GGA-PBEsol run on AlMn [Pm-3m, #221] (remark: doubtful: the cell is unstable against strain in DFT) finished: stiffness matrix element C11 = 151.2 GPa, stiffness matrix element C12 = 174.7 GPa, stiffness matrix element C44 = 109.7 GPa
SevenNet-0 (machine-learned potential) run on NbTa3Li2K2O12 [R3, #146] finished: stiffness matrix element C11 = 101.0 GPa, stiffness matrix element C12 = 78.11 GPa, stiffness matrix element C13 = 40.25 GPa, stiffness matrix element C33 = 195.1 GPa, stiffness matrix element C44 = -309.9 GPa
CHGNet 0.3.0 (machine-learned potential) run on ZnPbO2 [P3m1, #156], at 0.5 GPa finished: stiffness matrix element C11 = 126.3 GPa, stiffness matrix element C12 = 77.99 GPa, stiffness matrix element C13 = 57.16 GPa, stiffness matrix element C33 = 152.9 GPa, stiffness matrix element C44 = -1.87 GPa
EAM (force field) run on PdCo4Pt5 [P4/m, #83] finished: stiffness matrix element C11 = 227.1 GPa, stiffness matrix element C12 = 150.6 GPa, stiffness matrix element C13 = 206.0 GPa, stiffness matrix element C33 = 330.9 GPa, stiffness matrix element C44 = 75.01 GPa
GGA-PBE run on rock-salt InN [Fm-3m], on the lattice of HfN (remark: doubtful) finished: stiffness matrix element C11 = 414.2 GPa, ν (Hill average) = 0.281, longitudinal sound speed in the polycrystalline material = 6.809 km/s
WC run on MoNi [P-6m2, #187] (remark: doubtful: the cell is unstable against strain in DFT) finished: stiffness matrix element C11 = 270.7 GPa, stiffness matrix element C12 = 327.9 GPa, stiffness matrix element C13 = 155.9 GPa, stiffness matrix element C33 = 441.6 GPa, stiffness matrix element C44 = 97.52 GPa
SevenNet-l3i5 (machine-learned potential) run on In2AsF [P4/nmm, #129] finished: stiffness matrix element C11 = 50.06 GPa, stiffness matrix element C12 = 28.57 GPa, stiffness matrix element C13 = 23.36 GPa, stiffness matrix element C33 = 72.08 GPa, stiffness matrix element C44 = -0.66 GPa
PET-OMat-S (machine-learned potential) run on MnNiAgGe [F-43m] finished: stiffness matrix element C11 = 96.67 GPa, stiffness matrix element C12 = 112.5 GPa, stiffness matrix element C44 = 23.93 GPa
PET-OMAD-S (machine-learned potential) run on Sn3Ga4Ge [I-42m, #121] finished: stiffness matrix element C11 = 84.48 GPa, stiffness matrix element C12 = 51.46 GPa, stiffness matrix element C13 = 38.72 GPa, stiffness matrix element C33 = 93.18 GPa, stiffness matrix element C44 = 3.27 GPa
SevenNet-l3i5 (machine-learned potential) run on AlCu6Ni [R-3m, #166] finished: stiffness matrix element C11 = 224.0 GPa, stiffness matrix element C12 = 114.9 GPa, stiffness matrix element C13 = 83.63 GPa, stiffness matrix element C33 = 257.2 GPa, stiffness matrix element C44 = 24.94 GPa
PET-OMAD-S (machine-learned potential) run on W2CAl [R-3m, #166] finished: stiffness matrix element C11 = 209.8 GPa, stiffness matrix element C12 = 195.1 GPa, stiffness matrix element C13 = 183.9 GPa, stiffness matrix element C33 = 396.1 GPa, stiffness matrix element C44 = 0.06 GPa
PBE+D3 run on wurtzite ZnO finished: stiffness matrix element C11 = 193.7 GPa, stiffness matrix element C13 = 120.8 GPa [lab value: C11 210 GPa (single crystal), C13 105.1 GPa (zincite, single crystal, 298 K)]
GGA-PBE run on MgCuPBr [P4/mmm] (remark: doubtful: the cell is unstable against strain in DFT) finished: stiffness matrix element C11 = 37.36 GPa, stiffness matrix element C12 = 103.4 GPa, stiffness matrix element C13 = 33.45 GPa, stiffness matrix element C33 = 139.0 GPa, stiffness matrix element C44 = 26.12 GPa
GGA-PBEsol run on Pt [Fm-3m] (remark: doubtful) finished: stiffness matrix element C11 = 349.6 GPa, ν (Hill average) = 0.396, longitudinal sound speed in the polycrystalline material = 4.144 km/s [lab value: C11 348.7 GPa (single crystal, 300 K, inelastic X-ray scattering), Poisson's ratio 0.39 (298 K), longitudinal speed of sound 3.96 km/s (298 K)]
PET-OMAD-S (machine-learned potential) run on Ga2Li [Fm-3m, #225] finished: stiffness matrix element C11 = 42.87 GPa, stiffness matrix element C12 = 35.57 GPa, stiffness matrix element C44 = -0.52 GPa
PET-OMAD-S (machine-learned potential) run on Ti2CsCP [P4mm, #99] finished: stiffness matrix element C11 = 96.89 GPa, stiffness matrix element C12 = 63.97 GPa, stiffness matrix element C13 = 18.29 GPa, stiffness matrix element C33 = 67.08 GPa, stiffness matrix element C44 = -1.17 GPa